Computed values

With LDA, we obtain for a neutral vacant Si site (Va_Si) (site 2 of 2) in ordered Hf0.5Zr0.5SiO4 (I-4m2) (36-atom supercell, elemental reference states) (remark: doubtful: it includes the strain energy of another functional's geometry) a ΔE_f of 15.9 eV. Calculations on Cu substituting for Fe in FeCoPd2 (Pmmm) (1 in 8) with PBE yield an electronic density of states near the Fermi level (within about 0.4 eV) of 0.994 states/eV per atom, a spin polarization near the Fermi level of -67.60 %, a net μ_spin per cell of 42.46 Bohr magnetons and a highest spin magnetic moment among all atomic sites of 3.126 Bohr magnetons. Experimentally, As2 La1 Ru2 (I4/mmm) has a = 4.182, c = 10.59 Å (295 K, powder X-ray diffraction). Calculations on As2 La1 Ru2 (I4/mmm) with PBEsol yield an a of 4.171 Å, a length of lattice vector c of 10.51 Å, a density ρ of 8.917 g/cc, a nearest-neighbor distance averaged over all atoms of 2.589 Å and a shortest interatomic distance d_min of 2.420 Å. Calculations on Cu1 O2 Sn1 (P4mm) with PBE+D3(BJ) yield an a of 3.856 Å, a density ρ of 5.858 g/cc, a nearest-neighbor distance averaged over all atoms of 2.034 Å and an average layer-to-layer distance of 4.085 Å. Calculations on ordered Cd2P3I0.5Cl0.5 (C2) with PET-OMAD-S (machine-learned potential) yield a Voigt–Reuss–Hill shear modulus of 23.08 GPa, a Young's modulus (Voigt–Reuss–Hill average) of 59.44 GPa, a max. Γ phonon freq. (computed cell) of 451.8 cm⁻¹, a Poisson's ratio (Voigt–Reuss–Hill average) of 0.288, a longitudinal sound velocity v_l (polycrystalline) of 3.991 km s⁻¹ and a transverse sound velocity v_t of the polycrystalline aggregate of 2.179 km s⁻¹. In experiments on BiOCl (P4/nmm), a = 3.883, c = 7.347 Å (tetragonal) and the density is 7.72 g/cm³ (tetragonal, 298 K). With PBE+D3(BJ), we obtain for tetragonal BiOCl an a of 3.906 Å, a length of lattice vector c of 7.323 Å, a density ρ of 7.742 g/cc, a nearest-neighbor distance averaged over all atoms of 2.574 Å and an average layer-to-layer distance of 7.323 Å. Calculations on the (11-20) facet of hexagonal MnNiGe (d_slab = 8.2 Å) with LDA yield a net magnetic moment μ of 1.0 μB/atom. Calculations on a Sb dopant on a S site (Sb_S) in marcasite FeS2 (Pnnm) (on 1 of 16 sublattice sites) with PBE yield a net μ_spin per cell of 0.924 Bohr magnetons and a highest spin magnetic moment among all atomic sites of 0.245 Bohr magnetons. Calculations on a neutral vacant Cd site (Va_Cd) (6-fold site) in inverse spinel Cd2SnO4 (Imma) (calculated in a cell of 28 atoms) with revPBE (remark: doubtful) yield a net μ_spin per cell of 1.996 Bohr magnetons. With PBE+D3(BJ), we obtain for a free-standing 2D crystal of Nb1 S2 (P6_3/mmc) (4L) an energy of cleavage of 0.6 J m-2. Calculations on ordered PbZr0.5Ti0.5O3 (Pmm2) with B3LYP yield a calculated band gap of 3.9 eV. With revPBE+D3(BJ), we obtain for a Cl dopant on an O site (Cl_O) in Cu1 O1 (P4_2/mmc) (biaxial ε_∥ = +1% on (001), 6.25% Cl) an electronic density of states near the Fermi level (within about 0.4 eV) of 0.591 states/eV per atom. Calculations on a sheet of Bi3SbTe6 (Cm) (3 layers) with r²SCAN+D3(BJ) yield a directionally averaged hole effective mass (harmonic mean) of 0.442 m_0. With PBE+D3(BJ), we obtain for a neutral Sb-on-Te antisite (site 2 of 4) in BiSb3Se2Te4 (Cm) (30-atom cell, from the pure elements) a ΔE_f of 0.9 eV. Calculations on a neutral Nb-on-Hf antisite defect (Nb_Hf) (site 1 of 2) in C4 Hf3 Nb1 (R-3m) (32-atom supercell, elemental reference states) with PET-MAD-S 1.6 (machine-learned potential) yield a ΔE_f of 0.8 eV. With PBE+D3, we obtain for a sheet of Sn3S2Te3Se a calculated band gap of 0.2 eV. With MACE-MPA-0 (machine-learned potential), we obtain for ZrTiSe3S (Amm2) a cell volume per atom of 24 Å3/atom. With LDA, we obtain for the (001) facet of theta-Al2O3 (C2/m) (d_slab = 10.9 Å) a nearest-neighbor distance averaged over all atoms of 1.754 Å, a separation of the film's two opposite outermost atomic planes of 9.840 Å and a shortest interatomic distance d_min of 1.696 Å. Calculations on AsP (R3m) with r²SCAN+rVV10 yield a ΔE_mix vs. R-3m As and R-3m P of 45.78 meV atom⁻¹. Experimentally, O5 Ta2 (phase not stated) has an electron affinity of 3.3 eV. With LDA, we obtain for the (010) facet of O5 Ta2 (Pmmn) (d_slab = 13.0 Å) a CBM depth below vacuum of 5.0 eV. Calculations on the (100) facet of Ca1 Cd1 F4 (C2/m) (d_slab = 6.2 Å) with PBEsol yield a CBM depth below vacuum of 3.7 eV. With LDA, we obtain for V substituting for Ti (site 2 of 2) in HfZrTi2N4 (I-4m2) (1 in 8) an electronic density of states near the Fermi level (within about 0.4 eV) of 0.443 states/eV per atom, a spin polarization near the Fermi level of 3.02 %, a net μ_spin per cell of 0.950 Bohr magnetons and a highest spin magnetic moment among all atomic sites of 0.890 Bohr magnetons. Calculations on a neutral vacant Al site (Va_Al) (site 2 of 5) in Al5 Co4 Ti3 (Pm) (calculated in a cell of 24 atoms) with PBEsol yield an electronic density of states near the Fermi level (within about 0.4 eV) of 0.729 states/eV per atom. Calculations on a sheet of α-PbO (P4/nmm) (2 layers) with rev-vdW-DF2 yield an energy of cleavage of 0.3 J m-2.